Mn2Rh2BiSb (P-4m2); mBEEF; electronic density of states near the Fermi level (within about 0.4 eV) 0.653 states/eV per atom; spin polarization P close to the Fermi level -2.69 %; highest spin moment of any atom 4.123 μB
LuAu2In2 (I4/mmm); DFT (r2SCAN); direction-averaged ω$_{p}$ 6.067 eV; in-plane Drude plasma frequency 6.620 eV; Drude ħω_p (c-axis component) 4.772 eV; directionally averaged resistivity–mean free path product 12.63 10⁻¹⁶ Ω m²; resistivity–mean free path product in the basal plane 10.79 10⁻¹⁶ Ω m²; c-axis resistivity–mean free path product 19.19 10⁻¹⁶ Ω m²
tetragonal ordered K$_{2}$Se$_{0.5}$Te$_{0.5}$ (P4/mmm); PET-MAD-S 1.6 (machine-learned potential); Voigt–Reuss–Hill shear modulus 7.68 GPa; modulus of elasticity (Hill average) 19.79 GPa; C$_{11}$ 25.46 GPa; C$_{12}$ 11.42 GPa; C$_{13}$ 9.66 GPa; C$_{33}$ 27.86 GPa
tetragonal Al$_{3}$CaRu$_{2}$ (P4/mmm); HISS; electronic density of states near the Fermi level (within about 0.2 eV) 0.339 states/eV per atom
rhombohedral CsIO$_{3}$ (R3m); LAK; calculated energy gap 3.81 eV; vs expt.: band gap 4.2 eV (powder)
cubic Ni$_{3}$Zn (Pm$\bar{3}$m); MACE-MPA-0 (machine-learned potential); minimum optical phonon frequency ω$_{min}$ at the Γ point (imaginary modes negative) 156.5 cm⁻¹
chalcopyrite CuInS2 (I-42d), +3% biaxial strain in the (001) plane; PET-MAD-S 1.6 (machine-learned potential); average lattice thermal conductivity at 300 K 5.957 W m-1 K-1; basal-plane (⊥ c) lattice thermal conductivity at T = 300 K 5.993 W m-1 K-1; κ$_{L}$ along the c axis at 300 K 5.886 W m-1 K-1; average κ$_{L}$ at 300 K (isotopically pure) 5.973 W m-1 K-1; vs expt.: unstrained CuInS2 (chalcopyrite, I-42d): thermal conductivity 0.037 W/(cm K), or 3.7 W/(m K)
rhombohedral ordered Si$_{0.5}$Sn$_{0.5}$ (R$\bar{3}$m); WC; electronic density of states near the Fermi level (within about 0.2 eV) 0.219 states/eV per atom
tetragonal Li$_{2}$NaRbSe$_{2}$ (P4mm); PBEsol on HSE06 bands with spin–orbit coupling; μ$_{n}$ (directional avg., T = 300 K) 69.19 cm²/(V s); electron mobility (⊥ c, 300 K) 70.86 cm²/(V s); μ$_{e}$,∥c (300 K) 65.87 cm²/(V s)
tetragonal GaMnSi (I4/mmm); SevenNet-0 (machine-learned potential) (remark: without LO-TO splitting); maximum zone-center phonon frequency (no LO-TO splitting) 328 cm⁻¹
Zn4S3Se (P3m1); hybrid DFT (HSE06); calculated min. direct gap 2.763 eV
monoclinic SSc$_{4}$Se$_{3}$Te$_{2}$ (C2), ε$_{biax}$ = -1% in the (010) plane; DFT (r2SCAN) (remark: without LO-TO splitting); maximum zone-center phonon frequency (no LO-TO splitting) 294 cm⁻¹